Computed values

| formula | symmetry | case | method | remark | result | experiment |
|---|---|---|---|---|---|---|
| tetragonal ZrOS | P4/nmm | -3.6% biaxial strain in the (110) plane, other dimensions held | DFT (LDA) | - | orientationally averaged effective hole mass (harmonic average) 0.460 m0 | - |
| cubic BAs | F-43m, #216 | shear strain of +1.12% between the [110] and [001] directions | DFT-PBEsol | - | orientationally averaged effective hole mass (harmonic average) 0.230 m0; energy relative to the unstrained structure 0.795 meV atom⁻¹; shear stress 1.665 GPa | - |
| Mn3O4 | Fdd2, #43 | ε_[001] = -1.6%, uniaxial | DFT-PBEsol | doubtful | orientationally averaged effective hole mass (harmonic average) 2.622 m0 | - |
| Bi2Mg2Ca | P-3m1, #164 | +0.5% (0001) biaxial strain | DFT-PBEsol | - | orientationally averaged effective hole mass (harmonic average) 0.085 m0; energy relative to the unstrained structure 0.360 meV atom⁻¹; half-trace of the in-plane stress tensor (compression negative) 0.414 GPa | unstrained Bi2Mg2Ca (P-3m1): hole mass = 0.46 m_e (single crystal, density-of-states mass from room-temperature Seebeck and Hall data) |
| ZrGeSi2O8 | R3m, #160 | - | DFT-PBE | - | orientationally averaged effective hole mass (harmonic average) 1.880 m0 | - |
| ZnCdMgO3 | P21, #4 | -1.5% (001) biaxial strain | DFT-r2SCAN | doubtful | orientationally averaged effective hole mass (harmonic average) 0.878 m0 | - |
| In2SeS | P-6m2 | - | PBE+D3(BJ) | - | orientationally averaged effective hole mass (harmonic average) 0.181 m0; G_H 15.49 GPa; E_VRH 39.56 GPa; elastic constant C11 69.19 GPa; elastic constant C12 23.34 GPa | - |
| MgSiSb2 | Pna21, #33 | - | r2SCAN+D4 | - | orientationally averaged effective hole mass (harmonic average) 0.243 m0 | - |
| Si2CO6 | C2, #5 | - | PBE+D3 | - | orientationally averaged effective hole mass (harmonic average) 2.712 m0 | - |
| LiCuCl2 | R-3m | - | DFT-PBE | - | orientationally averaged effective hole mass (harmonic average) 2.035 m0 | - |
| ZnPbSe2 | R3m, #160 | - | DFT (LDA) | - | orientationally averaged effective hole mass (harmonic average) 0.617 m0 | - |
| Ge3Si3N8 | R3 | -4.5% biaxial strain in the (0001) plane | GLLB-SC | doubtful | orientationally averaged effective hole mass (harmonic average) 1.287 m0 | - |
| Al2In2S5O | C2, #5 | +2% [100] uniaxial strain, lateral dimensions fixed | DFT-PBE | - | orientationally averaged effective hole mass (harmonic average) 0.438 m0 | - |
| VLiCs2S4 | Fddd, #70 | ε_[010] = +1.2%, uniaxial | DFT (LDA) | - | orientationally averaged effective hole mass (harmonic average) 1.894 m0; energy relative to the unstrained structure 0.220 meV atom⁻¹; uniaxial stress σ (positive in tension) 0.211 GPa | - |
| GaSc2Y3N6 | P3m1, #156 | - | PW91 | - | orientationally averaged effective hole mass (harmonic average) 0.526 m0 | - |
| CrAuO2 | C2/m, #12 | - | DFT-PBEsol | - | orientationally averaged effective hole mass (harmonic average) 0.722 m0; largest single-site spin moment (m_max) 2.260 μB | - |
| Pb3S2Se | Cmmm, #65 | - | DFT-PBE | - | orientationally averaged effective hole mass (harmonic average) 0.137 m0 | - |
| rutile ZnF2 | P42/mnm | +3% uniaxial strain along [001] | DFT-r2SCAN | doubtful | orientationally averaged effective hole mass (harmonic average) 1.698 m0 | - |
| BiGaO3 | P63/mmc | - | LAK | - | orientationally averaged effective hole mass (harmonic average) 1.262 m0 | - |
| TiBaO2S | P4/mmm, #123 | - | GLLB-SC | - | orientationally averaged effective hole mass (harmonic average) 0.638 m0 | - |
| Hf2BiKO6 | Pmm2, #25 | - | DFT-PBEsol | doubtful | orientationally averaged effective hole mass (harmonic average) 1.681 m0 | - |
| AgBP2S6 | - | sheet, +0.75% biaxial strain in its plane | DFT-PBEsol | - | orientationally averaged effective hole mass (harmonic average) 0.817 m0 | - |
| BaPSe3 | P21/c | - | DFT-PBEsol | doubtful | orientationally averaged effective hole mass (harmonic average) 1.027 m0 | - |
| ZnCd4MgS6 | P3m1, #156 | - | DFT-r2SCAN | - | orientationally averaged effective hole mass (harmonic average) 0.530 m0 | - |